{"compound": "cubic Laves phase lanthanum dialuminide", "space_group": "Fd-3m, #227", "method": "r²SCAN", "Poisson's ratio (Hill average)": 0.217, "longitudinal speed of sound in a polycrystal [km/s]": 5.345, "transverse speed of sound in a polycrystal [km/s]": 3.214, "elastic Debye temperature [K]": 375.5, "experimental value": "Debye temperature 374 K (cubic Laves)"}
{"compound": "cubic titanium carbide", "method": "PBE", "Poisson's ratio (Hill average)": 0.214, "longitudinal speed of sound in a polycrystal [km/s]": 10.05, "transverse speed of sound in a polycrystal [km/s]": 6.063, "elastic Debye temperature [K]": 920.6, "experimental value": "Poisson's ratio 0.182 (rock salt), longitudinal speed of sound 10.12 km/s (ceramic, ultrasonic pulse-echo), transverse speed of sound 6.1 km/s (ceramic, 96% dense, pulse-echo ultrasonic), Debye temperature 841 K"}
{"compound": "AgVO3", "space_group": "Fd-3m", "method": "r²SCAN", "Poisson's ratio (Hill average)": 0.361, "longitudinal speed of sound in a polycrystal [km/s]": 6.338, "transverse speed of sound in a polycrystal [km/s]": 2.953, "elastic Debye temperature [K]": 432.6}
{"compound": "antifluorite Mg2Ge", "space_group": "Fm-3m", "method": "r²SCAN", "Poisson's ratio (Hill average)": 0.165, "longitudinal speed of sound in a polycrystal [km/s]": 6.242, "transverse speed of sound in a polycrystal [km/s]": 3.953, "elastic Debye temperature [K]": 465.7, "experimental value": "Debye temperature 492 K (single crystal, from elastic constants)"}
{"compound": "strontium selenide", "space_group": "Fm-3m, #225", "system": "constrained to the SrTe lattice", "method": "LDA", "Poisson's ratio (Hill average)": 0.128, "longitudinal speed of sound in a polycrystal [km/s]": 3.373, "transverse speed of sound in a polycrystal [km/s]": 2.204, "elastic Debye temperature [K]": 220.0}
{"compound": "Sc3InN4", "space_group": "Pm-3m, #221", "method": "r²SCAN", "Poisson's ratio (Hill average)": 0.216, "longitudinal speed of sound in a polycrystal [km/s]": 8.601, "transverse speed of sound in a polycrystal [km/s]": 5.175, "elastic Debye temperature [K]": 748.3}
{"compound": "diamond cubic silicon", "method": "PBEsol", "Poisson's ratio (Hill average)": 0.231, "Vickers hardness (empirical estimate) [GPa]": 9.300, "longitudinal speed of sound in a polycrystal [km/s]": 8.700, "transverse speed of sound in a polycrystal [km/s]": 5.149, "elastic Debye temperature [K]": 624.8, "experimental value": "Poisson's ratio 0.28 (diamond cubic, 300 K, (100) orientation), Vickers hardness 12 GPa, longitudinal speed of sound 8.43 km/s (approximate, anisotropic), transverse speed of sound 5.84 km/s (approximate), Debye temperature 645 K (single crystal, 280 K)"}
{"compound": "zinc-blende cadmium selenide", "method": "PBE", "Poisson's ratio (Hill average)": 0.349, "longitudinal speed of sound in a polycrystal [km/s]": 3.484, "transverse speed of sound in a polycrystal [km/s]": 1.677, "elastic Debye temperature [K]": 180.9, "experimental value": "CdSe (P63mc): Poisson's ratio 0.37, longitudinal speed of sound 3.86 km/s (300 K), transverse speed of sound 1.622 km/s (polycrystal, 295 K, ultrasonic pulse-echo), Debye temperature 181 K"}
{"compound": "Cs4SeS4", "space_group": "P-43m, #215", "method": "PBEsol", "Poisson's ratio (Hill average)": 0.295, "longitudinal speed of sound in a polycrystal [km/s]": 2.502, "transverse speed of sound in a polycrystal [km/s]": 1.350, "elastic Debye temperature [K]": 134.9}
{"compound": "B2 NiAl", "space_group": "Pm-3m", "method": "PBE", "Poisson's ratio (Hill average)": 0.304, "longitudinal speed of sound in a polycrystal [km/s]": 6.583, "transverse speed of sound in a polycrystal [km/s]": 3.494, "elastic Debye temperature [K]": 506.1, "experimental value": "Poisson's ratio 0.313 (polycrystal, 295 K)"}
{"compound": "Rb2SeBr6", "space_group": "Fm-3m", "method": "PBEsol", "Poisson's ratio (Hill average)": 0.277, "longitudinal speed of sound in a polycrystal [km/s]": 2.350, "transverse speed of sound in a polycrystal [km/s]": 1.306, "elastic Debye temperature [K]": 136.6}
{"compound": "cubic SrZrO3", "space_group": "Pm-3m", "method": "WC", "Poisson's ratio (Hill average)": 0.260, "longitudinal speed of sound in a polycrystal [km/s]": 7.369, "transverse speed of sound in a polycrystal [km/s]": 4.199, "elastic Debye temperature [K]": 574.5, "experimental value": "SrZrO3 (Pnma): Poisson's ratio 0.25"}
{"compound": "GeSnO3", "space_group": "Pm-3m, #221", "system": "constrained to the GeTiO3 lattice", "method": "PBEsol", "Poisson's ratio (Hill average)": 0.341, "longitudinal speed of sound in a polycrystal [km/s]": 7.770, "transverse speed of sound in a polycrystal [km/s]": 3.820, "elastic Debye temperature [K]": 568.5}
{"compound": "NbMo3", "space_group": "Cmmm, #65", "method": "PBE", "Poisson's ratio (Hill average)": 0.311, "longitudinal speed of sound in a polycrystal [km/s]": 6.200, "transverse speed of sound in a polycrystal [km/s]": 3.246, "elastic Debye temperature [K]": 426.2}
{"compound": "cubic perovskite strontium manganite", "method": "PBEsol", "remark": "not the ground state", "Poisson's ratio (Hill average)": 0.246, "longitudinal speed of sound in a polycrystal [km/s]": 7.629, "transverse speed of sound in a polycrystal [km/s]": 4.425, "elastic Debye temperature [K]": 659.7}
{"compound": "ZrIn3", "space_group": "Pm-3m, #221", "method": "PBEsol", "Poisson's ratio (Hill average)": 0.378, "longitudinal speed of sound in a polycrystal [km/s]": 3.697, "transverse speed of sound in a polycrystal [km/s]": 1.635, "elastic Debye temperature [K]": 196.6}
{"compound": "rock-salt yttrium arsenide", "space_group": "Fm-3m, #225", "method": "r²SCAN", "Poisson's ratio (Hill average)": 0.214, "longitudinal speed of sound in a polycrystal [km/s]": 5.355, "transverse speed of sound in a polycrystal [km/s]": 3.228, "elastic Debye temperature [K]": 364.9}
{"compound": "L12 hafnium trialuminide", "space_group": "Pm-3m, #221", "method": "PBEsol", "Poisson's ratio (Hill average)": 0.244, "longitudinal speed of sound in a polycrystal [km/s]": 5.608, "transverse speed of sound in a polycrystal [km/s]": 3.264, "elastic Debye temperature [K]": 421.3}
{"compound": "LaIn3", "space_group": "Pm-3m, #221", "method": "PBE", "Poisson's ratio (Hill average)": 0.265, "longitudinal speed of sound in a polycrystal [km/s]": 3.457, "transverse speed of sound in a polycrystal [km/s]": 1.954, "elastic Debye temperature [K]": 214.2, "experimental value": "Debye temperature 168.5 K (calorimetric, from lattice specific heat above 20 K)"}
{"compound": "Zn3CdTe4", "space_group": "P-43m", "method": "AM05", "Poisson's ratio (Hill average)": 0.300, "longitudinal speed of sound in a polycrystal [km/s]": 3.558, "transverse speed of sound in a polycrystal [km/s]": 1.901, "elastic Debye temperature [K]": 204.0}
{"compound": "Be5Pd", "space_group": "F-43m, #216", "method": "PBE", "Poisson's ratio (Hill average)": 0.162, "longitudinal speed of sound in a polycrystal [km/s]": 8.287, "transverse speed of sound in a polycrystal [km/s]": 5.263, "elastic Debye temperature [K]": 830.5}
{"compound": "GaAl3N4", "space_group": "P-43m, #215", "method": "PBE", "Poisson's ratio (Hill average)": 0.245, "Vickers hardness (empirical estimate) [GPa]": 17.44, "longitudinal speed of sound in a polycrystal [km/s]": 9.332, "transverse speed of sound in a polycrystal [km/s]": 5.423, "elastic Debye temperature [K]": 807.4}
{"compound": "pyrite-type magnesium ditelluride", "space_group": "Pa-3, #205", "method": "PBE", "Poisson's ratio (Hill average)": 0.258, "longitudinal speed of sound in a polycrystal [km/s]": 3.601, "transverse speed of sound in a polycrystal [km/s]": 2.055, "elastic Debye temperature [K]": 219.1}
{"compound": "antiperovskite La3InN", "method": "PBE", "Poisson's ratio (Hill average)": 0.236, "longitudinal speed of sound in a polycrystal [km/s]": 4.284, "transverse speed of sound in a polycrystal [km/s]": 2.518, "elastic Debye temperature [K]": 276.6}
{"compound": "InSb", "space_group": "F-43m", "system": "on the lattice of GaSb", "method": "PBE", "Poisson's ratio (Hill average)": 0.400, "longitudinal speed of sound in a polycrystal [km/s]": 4.107, "transverse speed of sound in a polycrystal [km/s]": 1.675, "elastic Debye temperature [K]": 181.8, "experimental value": "unstrained InSb (F-43m): Poisson's ratio 0.298 (isotropic average of measured elastic constants), longitudinal speed of sound 3.4 km/s, transverse speed of sound 1.91 km/s (293 K), Debye temperature 200 K (calorimetric, limit at 0 K)"}
{"compound": "Zr3VC4", "space_group": "Pm-3m, #221", "method": "PBEsol", "Poisson's ratio (Hill average)": 0.214, "longitudinal speed of sound in a polycrystal [km/s]": 8.520, "transverse speed of sound in a polycrystal [km/s]": 5.141, "elastic Debye temperature [K]": 742.6}
{"compound": "L12 TiPd3", "method": "optB88-vdW", "Poisson's ratio (Hill average)": 0.298, "longitudinal speed of sound in a polycrystal [km/s]": 5.465, "transverse speed of sound in a polycrystal [km/s]": 2.929, "elastic Debye temperature [K]": 394.2}
{"compound": "Co2AlO4 spinel", "method": "PBE", "Poisson's ratio (Hill average)": 0.329, "longitudinal speed of sound in a polycrystal [km/s]": 7.717, "transverse speed of sound in a polycrystal [km/s]": 3.897, "elastic Debye temperature [K]": 603.1}
{"compound": "cubic PZO", "method": "PBE", "Poisson's ratio (Hill average)": 0.286, "longitudinal speed of sound in a polycrystal [km/s]": 5.764, "transverse speed of sound in a polycrystal [km/s]": 3.154, "elastic Debye temperature [K]": 427.9}
{"compound": "zinc-blende magnesium selenide", "method": "PBE", "Poisson's ratio (Hill average)": 0.340, "longitudinal speed of sound in a polycrystal [km/s]": 4.581, "transverse speed of sound in a polycrystal [km/s]": 2.257, "elastic Debye temperature [K]": 251.7}
{"compound": "vacancy-ordered double perovskite cesium hexachlorotungstate(IV)", "method": "r²SCAN", "Poisson's ratio (Hill average)": 0.285, "longitudinal speed of sound in a polycrystal [km/s]": 2.275, "transverse speed of sound in a polycrystal [km/s]": 1.248, "elastic Debye temperature [K]": 132.7}
{"compound": "galena (PbS)", "space_group": "Fm-3m", "method": "PBE", "Poisson's ratio (Hill average)": 0.260, "longitudinal speed of sound in a polycrystal [km/s]": 3.571, "transverse speed of sound in a polycrystal [km/s]": 2.034, "elastic Debye temperature [K]": 224.1, "experimental value": "Poisson's ratio 0.28 (galena, isotropic mean value for mineral), longitudinal speed of sound 3.77 km/s (galena, mean value for mineral), transverse speed of sound 1910 m/s, or 1.91 km/s (NaCl type), Debye temperature 227 K (200 K, calorimetric)"}